DFT results

monoclinic MgP4 (No. 14) / r2SCAN / 44 component of the elastic stiffness tensor in Voigt notation 53.9 GPa / 55 component of the elastic stiffness tensor in Voigt notation 37.8 GPa / 66 component of the elastic stiffness tensor in Voigt notation 48.1 GPa / 15 component of the elastic stiffness tensor in Voigt notation -4.9 GPa / 25 component of the elastic stiffness tensor in Voigt notation 1.3 GPa / 35 component of the elastic stiffness tensor in Voigt notation -12.6 GPa
Gd2Zr2O7 (C2/m) / r2SCAN / slope of ln(magnetic moment) vs. ln(volume) 0.01 / bulk modulus 88.6 GPa [experiment: Gd2Zr2O7 (Fd-3m): bulk modulus = 174 GPa (ultrasonic pulse-echo)]
rhombohedral Ta3NpNa4N8 (No. 166) / r2SCAN / μ0M 0.12 T / electron spin polarisation at εF 100 %
orthorhombic ZnNiFe2N (No. 65) / r2SCAN / NN Fe–N separation 1.89 Å / NN Ni–N separation 1.90 Å / NN Ni–Zn separation 2.59 Å
tetragonal AuTl2Cl4 (No. 123) / r2SCAN+rVV10 shifted to the HSE06 gap / refractive index n (λ → ∞) 2.14 / high-frequency relative permittivity 4.59 / refractive index n (λ = 589 nm) 1.51 / Δn(λ → ∞) 0.329 / double refraction for 589 nm light 0.685 / optical absorption edge at 1 μm⁻¹ (direct transitions only) 1.79 eV
monoclinic CuPtSr3 (No. 11) / r2SCAN / bandwidth of hyperbolic dispersion 0.00 eV / average interband contribution to Im(ε) in the 800–2500 nm range 19
trigonal MoWNb (No. 156) / r2SCAN / density of states at the Fermi level 0.45 per eV per atom
La6Ir3P (P21/m) / r2SCAN / average Bader volume per La atom 25.4 Å³ / average Bader volume per Ir atom 34.9 Å³ / average Bader volume per P atom 34.1 Å³
ScTi5Pd6 (Immm) / r2SCAN / average Bader volume per Sc atom 10.1 Å³ / average Bader volume per Ti atom 11.1 Å³ / average Bader volume per Pd atom 20.8 Å³
ErHP4O12 (P21/c) / r2SCAN / volume 12.6 Å^3/atom [experiment: volume = 12.63 Å³/atom (diffraction)]
hexagonal MnV3Ta2 (No. 194) / r2SCAN / average Bader volume per Ta atom 17.2 Å³ / average Bader volume per V atom 12.2 Å³ / average Bader volume per Mn atom 15.8 Å³
orthorhombic BeLiB14 (No. 74) / r2SCAN / imaginary part of the interband dielectric function at 0.5 eV 28 / imaginary part of the interband dielectric function at 0.75 eV 14 / imaginary part of the interband dielectric function at 1 eV 9.5 / imaginary part of the interband dielectric function at 1.25 eV 7.4 / imaginary part of the interband dielectric function at 1.5 eV 5.4 / imaginary part of the interband dielectric function at 2 eV 2.4